Calculated properties

At the HSE06 level, Ra2CaCl6 (Immm) shows a computed band gap of 6.3 eV.
According to HSE06, WOBr2Cl2 (C2/m, monoclinic) has a computed band gap of 1.9 eV.
At the HSE06+D3 level, KPS2 (Pnma) shows a computed band gap of 0.4 eV.
Experiment gives BaNbO2N (Pm-3m) a band gap of 2.0 eV (powder, diffuse reflectance). At the HSE06 level, BaNbO2N (Pma2) shows a computed band gap of 1.1 eV.
According to r2SCAN, BaSr2Ti2O7 (I4/mmm, tetragonal) has a computed band gap of 2.3 eV.
According to HSE06, TlPbSeBr (P4/mmm, tetragonal) has a computed band gap of 0.5 eV.
At the DD-r2SCANH with spin-orbit coupling level, chalcopyrite BeGeP2 shows a computed band gap of 1.6 eV.
According to r2SCAN, ZrGe2O6 (R3, rhombohedral) has a computed band gap of 4.6 eV.
At the r2SCAN level, CaZn2 (P63/mmc, hexagonal) shows a computed band gap of 0.0 eV.
At the r2SCAN+rVV10 level, K2BaI4 (I-42d, tetragonal) shows a computed band gap of 4.6 eV.
At the DD-r2SCANH with spin-orbit coupling level, AgBrF4 (I4/mcm, tetragonal) shows a computed band gap of 4.5 eV.
At the HSE06 level, RbAc2CuTeSe3 (R3m, rhombohedral) shows a computed band gap of 2.1 eV.
According to HSE06, LiCa3SiCl3 (Pm-3m, cubic) has a computed band gap of 0.6 eV.
According to HSE06, Si5O(PO4)6 (R-3) has a computed band gap of 7.8 eV.
At the HSE06 level, vacancy-ordered double perovskite potassium hexachlorotitanate(IV) shows a computed band gap of 3.4 eV.
According to r2SCAN, ScTiAlB2 (Amm2) has a computed band gap of 0.0 eV.
Measurements on YCuTe2 (low-temperature trigonal, P-3m1) find a band gap of 0.6 eV (ceramic). At the DD-r2SCANH with spin-orbit coupling level, YCuTe2 (P3m1, trigonal) shows a computed band gap of 0.9 eV.
At the HSE06 level, Pb2HgO3 (C2/c, monoclinic) shows a computed band gap of 1.9 eV.
At the HSE06 level, RbK3Nb3SbO12 (R3m, rhombohedral) shows a computed band gap of 3.9 eV.
At the r2SCAN+rVV10 level, Mg2ScNbO6 (R3, rhombohedral) shows a computed band gap of 4.5 eV.
According to r2SCAN+rVV10, RaTeI (C2/m) has a computed band gap of 1.2 eV.
According to r2SCAN+rVV10, LuTe3 (lutetium tritelluride) (P4/nmm, tetragonal) has a computed band gap of 0.0 eV.
At the G0W0 with spin-orbit coupling level, KBa4Sb3O (I4/mcm, tetragonal) shows a computed band gap of 2.0 eV.
According to HSE06, Na2TiO3 (C2/c, monoclinic) has a computed band gap of 5.4 eV.
According to r2SCAN+U, PbNiO3 (R-3) has a computed band gap of 0.3 eV.
At the HSE06 level, Y2NiAs2 (P63/mmc, hexagonal) shows a computed band gap of 0.0 eV.
According to r2SCAN, NaIrSeS (P3m1, trigonal) has a computed band gap of 1.3 eV.
Experimentally, Y2O2S (P-3m1) has a band gap of 4.7 eV. At the HSE06 level, Y2O2S (diyttrium dioxide sulfide) (P63/mmc, hexagonal) shows a computed band gap of 4.0 eV.
According to r2SCAN+rVV10, Pb2(SeO3)F2 (Cm) has a computed band gap of 3.1 eV.
At the r2SCAN+rVV10 level, Sr2Ni5Si3 (R-3m, rhombohedral) shows a computed band gap of 0.0 eV.
According to HSE06, InOI (indium oxide iodide) (Pmmn, orthorhombic) has a computed band gap of 2.0 eV.
At the evGW0 level, LiNbRhIn (F-43m, cubic) shows a computed band gap of 0.9 eV.